At the DFT-PBEsol level, KH3N3C3O3Cl (space group R3m, rhombohedral) (remark: doubtful: it relaxed to a cell whose proportions differ from the given one's by over 8%) shows a low-frequency dielectric constant of 5.2.
According to DFT-PBEsol, KF (space group P63/mmc) has a volume per atom of 22.8 Å3/atom. In the lab, KF (Fm-3m) shows a volume of 19.11 Å³/atom (diffraction).